Simulation summary

Crystal & Symmetry & System & expt. & Functional & Calculated band gap [eV] \\
\hline
ordered Hf₁.₅Zr₀.₅N & Immm & - & - & LDA & 0.00 \\
ordered PbHf₀.₅Ti₀.₅O₃ & Fm3̄m & biaxially strained by +2% in the (001) plane & - & r²SCANh & 3.46 \\
PbSrHf₂O₆ & Fm3̄m & - & - & PBEsol0 & 5.22 \\
LiGaAsCl & I2₁2₁2₁ & biaxially strained by -2% in the (010) plane & - & HSE06@PBE & 1.88 \\
trigonal tellurium & - & biaxially strained by -0.5% in the (0001) plane & unstrained Te (P3221): band gap 0.33 eV & GW (G₀W₀@PBEsol) & 0.39 \\
CaTe & Fm-3m & on the lattice of PbTe & unstrained CaTe (Fm-3m): optical gap 4.1 eV & LAK & 2.43 \\
CuAlTe2 & I-42d & - & band gap 2.18 eV (single crystal, 80 K, absorption edge from transmission and reflection) & HSE06 & 1.98 \\
zinc gallium selenide & Ama2 & biaxially strained by +1% in the (001) plane & unstrained ZnGa2Se4 (phase not stated): band gap 2.2 eV (298 K, approximate; structure uncertain) & PBEsol & 0.74 \\
BaSrRuTiO₆ & P4₂/mmc & - & - & HSE06 & 0.00 \\
Pb₄SnS₅ & Immm & - & Pb0.8Sn0.2S (alloy, Pnma): band gap 1.22 eV (295 K, diffuse reflectance) & r2SCAN & 0.36 \\
CdSn5S6 & Pm & - & - & optB88-vdW & 0.64 \\
YIn₄N₅ & I4/m & - & - & HSE06@PBE & 1.28 \\
TaMoC₂ & P6̄m2 & fixed TaNbC₂ cell & - & PBE & 0.00 \\
CsLiCrO4 & F-43m & - & - & r²SCAN+rVV10 & 3.24 \\
CsCl-type InRh & - & - & - & SCAN & 0.00 \\
wurtzite Si₀.₅Ge₀.₅ & P6₃mc & - & Si0.5Ge0.5 (alloy, amorphous): optical gap 1.45 eV (film, hydrogenated a-Si,Ge:H, about 50 at.% Ge, glow discharge, Tauc plot) & PBE0 & 1.69 \\